Computed values

BaSrZn6In (P3m1, No. 156) | HSE06 hybrid DFT | electronic density of states near the Fermi level (within about 0.4 eV) 0.394 states/eV per atom
NiGe (nickel monogermanide) (P63/mmc, No. 194) | DFT-LDA (remark: doubtful: it includes the strain energy of another functional's geometry) | E_f -0.35 eV atom⁻¹
yttrium hypocarbide electride (R-3m, No. 166), +5.4% shear strain between [0001] and [11-20] | HSEsol | electronic density of states near the Fermi level (within about 0.2 eV) 0.507 states/eV per atom | mean Fermi velocity ⟨v_F⟩ 3.776 10⁵ m/s
gamma-MgH2 (Pbcn), -1.6% uniaxial strain along [010] | r2SCAN meta-GGA | volume per atom 9.7 A^3/atom; vs measured: unstrained MgH2 (P42/mnm): volume 10.27 Å³/atom (diffraction)
C6H2F4O2 (P21/c), at 2 GPa | DFT-LDA | calculated direct band gap 2.727 eV
In4Al2P5As (P3m1, No. 156) | GGA-PBEsol | volume per atom 24.1 A^3/atom
In2Ga4AsPSb4 (Cm, No. 8), on the lattice of In2Al4AsPSb4 | r2SCAN meta-GGA | ⟨d_NN⟩ 2.604 angstrom | average of the 4 shortest interatomic distances from the Ga site 2.624 angstrom
B19 MoRh (Pmma), +1% biaxial strain in the (100) plane | SevenNet-0 (machine-learned potential) | energy relative to the unstrained structure 3.329 meV atom⁻¹ | ⟨σ_∥⟩ (tension positive) 3.537 GPa